First-principles data

Compound; Space group; Case; Theory; Remark; Room-temperature resistivity [uOhm cm]; measured
Zr2HfC; P63/mmc; -; DFT (PBEsol); -; 27; -
beta-LiAl; Fd-3m; -2% biaxial strain in the (001) plane; r2SCAN meta-GGA; doubtful; 34; unstrained LiAl (Fd-3m): resistivity 21 μΩ cm (295 K)